Computed values

OV₂ (P4₂/mnm) | r2SCAN | bulk elastic modulus: 167 GPa
ScTeI (Pmmn) | r2SCAN+D4 | bulk elastic modulus: 21 GPa
FeMnSi₄ (Cmce) | r2SCAN | bulk elastic modulus: 176 GPa
As₂CaGaSi₅Zn (P3̄m1) | r2SCAN | bulk elastic modulus: 78 GPa
BaK₂O (P4/nmm) | r2SCAN | bulk elastic modulus: 8 GPa
MgHf2N3 (C2/m) | r2SCAN | bulk elastic modulus: 232 GPa
KMgO₄P (P6₃) | PBEsol | bulk elastic modulus: 39 GPa
MgCrIrS4 (Imma) | r2SCAN | bulk elastic modulus: 100 GPa
Bi₃S₆Sc (R3̄) | r2SCAN+rVV10 | bulk elastic modulus: 56 GPa
AgAuO₄Pt (P2/m) | r2SCAN | bulk elastic modulus: 47 GPa
IrPS (P2₁3) | r2SCAN | bulk elastic modulus: 205 GPa
FeH₆Mg₂ (Fm3̄m) | r2SCAN | bulk elastic modulus: 87 GPa; vs measured: bulk modulus = 75.4 GPa (powder, high-pressure synchrotron X-ray diffraction)
Be₂PdSe₃ (P4₂/mmc) | r2SCAN | bulk elastic modulus: 83 GPa
Al₃Nb₂Zn₃ (Pmmm) | PBEsol | bulk elastic modulus: 136 GPa
HgZnSnS4 (I-4) | r2SCAN+rVV10 | bulk elastic modulus: 38 GPa
BiNiO3 (Pnma) | r2SCAN | bulk elastic modulus: 139 GPa